Calculated properties

formula  space group  system  method  result  expt.
La2ScTaO7  Imma, No. 74  Sn on the Sc site (Sn_Sc), substituted fraction x = 1/4  r²SCAN  a-axis length 7.516 Å; unit-cell edge length b 7.604 Å; c-axis length 10.66 Å; mean dopant-site bond length (CN = 6) 2.088 Å; relative variation of the volume per atom 0.198 %  -
AgSe3I  Pmna, No. 53  -  HSE06  a-axis length 14.97 Å; unit-cell edge length b 5.104 Å; c-axis length 8.238 Å  a = 14.935, b = 4.589, c = 8.254 Å (diffraction, on the paper's own axes)
Tl2PdClBr3  Amm2, No. 38  -  r²SCAN  a-axis length 4.302 Å; unit-cell edge length b 10.28 Å; c-axis length 10.69 Å  -
PrCoGe3  I4mm, No. 107  -  PBEsol  a-axis length 4.234 Å; c-axis length 9.749 Å; mass density 7.940 g/cm3; mean nearest-neighbour distance 2.436 Å; separation of the closest pair of atoms 2.251 Å  a = 4.309 Å (single crystal, 300 K, single-crystal X-ray diffraction)
Si4C3Sn  R3m, No. 160  -  r²SCAN  a-axis length 3.354 Å; c-axis length 34.06 Å; mass density 4.008 g/cm3; mean nearest-neighbour distance 1.983 Å; separation of the closest pair of atoms 1.851 Å  -
La10Ge3As3  P31m, No. 157  -  r²SCAN  a-axis length 9.079 Å; c-axis length 6.660 Å  -
RaSrCdSb2  Cmc2_1, No. 36  As on the Sb site (As_Sb) (8-fold site), substituted fraction x = 1/12  r²SCAN  a-axis length 4.866 Å; unit-cell edge length b 19.15 Å; c-axis length 7.816 Å; mean dopant-site bond length (CN = 8) 3.269 Å; relative variation of the volume per atom -1.319 %  -
ordered Mg0.5Zn0.5O  C2/m, No. 12  Cl on the O site (Cl_O) (next to 5 Mg and 1 Zn), substituted fraction x = 1/18  r²SCAN  a-axis length 10.10 Å; unit-cell edge length b 3.044 Å; c-axis length 8.705 Å; mean dopant-site bond length (CN = 6) 2.372 Å; relative variation of the volume per atom 5.823 %  -
Ca5Ag2Cd  Fmmm, No. 69  Hg on the Ag site (Hg_Ag), substituted fraction x = 1/8  r²SCAN  a-axis length 11.47 Å; unit-cell edge length b 11.46 Å; c-axis length 14.87 Å; mean dopant-site bond length (CN = 9) 3.181 Å; relative variation of the volume per atom 0.442 %  -
Mo3RuN4  P-6m2, No. 187  Nb on the Mo site (Nb_Mo) (site 1 of 4), 16.7% Nb-doped  r²SCAN  a-axis length 2.881 Å; c-axis length 22.50 Å; relative variation of the volume per atom 1.565 %  -
Ta3Si  P1, No. 1  -  r²SCAN  a-axis length 5.117 Å; unit-cell edge length b 7.690 Å; c-axis length 7.690 Å  -
ordered In0.25Ga0.375Al0.375Sb  P1, No. 1  As on the Sb site (As_Sb) (site 6 of 8), substituted fraction x = 1/16  r²SCAN  a-axis length 4.385 Å; unit-cell edge length b 7.614 Å; c-axis length 15.11 Å; mean dopant-site bond length (CN = 4) 2.570 Å; relative variation of the volume per atom -1.332 %  -
ZrTiFe2Ir2Al2  P-4m2  Zn substituting for Fe, 1 in 8  r²SCAN  a-axis length 4.298 Å; c-axis length 6.112 Å; mean dopant-site bond length (CN = 14) 2.833 Å; relative variation of the volume per atom 1.102 %  -
HfIr2Zn  Fm-3m, No. 225  -  r²SCAN  a-axis length 6.270 Å; mass density 16.93 g/cm3; mean nearest-neighbour distance 2.715 Å; separation of the closest pair of atoms 2.715 Å  -
ScNiGa2  Cmcm, No. 63  -  r²SCAN  a-axis length 4.010 Å; unit-cell edge length b 9.517 Å; c-axis length 6.412 Å; mass density 6.598 g/cm3; mean nearest-neighbour distance 2.490 Å; separation of the closest pair of atoms 2.427 Å  a = 4.037, b = 9.552, c = 6.467 Å (diffraction, on the paper's own axes)
AlB3PSb3  Pm  -  r²SCAN  a-axis length 6.070 Å; unit-cell edge length b 3.550 Å; c-axis length 7.130 Å; mass density 4.925 g/cm3; mean nearest-neighbour distance 2.180 Å; avg. distance from Sb to its 4 NNs 2.463 Å  -